Simulation summary

Ne in Fm-3m / HISS / calculated Eg (direct): 16.07 eV; vs lab value: Ne (Fm-3m): band gap = 21.58 eV (at an unstated temperature, by optical transmission, on a film)
ordered ZnS0.6Se0.4 in #160, -2.25% [0001] uniaxial strain, lateral dimensions fixed / DFT (PBEsol) / hole effective mass mh* harmonically averaged over directions: 0.360 mₑ / energy relative to the unstrained structure: 4.838 meV per atom / uniaxial stress (+ tensile, − compressive): -3.164 GPa
BaLaFe2O5 in #123, spins antiparallel between neighbouring (001) planes / DFT (r2SCAN) / DOS near EF (about ±0.2 eV): 0.386 states/eV per atom / spin polarization ratio near the Fermi energy: 11.02 % / highest spin moment of any atom: 3.714 Bohr magnetons
CoAg2Cu2 in #139 / EAM (force field) (remark: without LO-TO splitting) / top zone-centre optical mode: 245 cm-1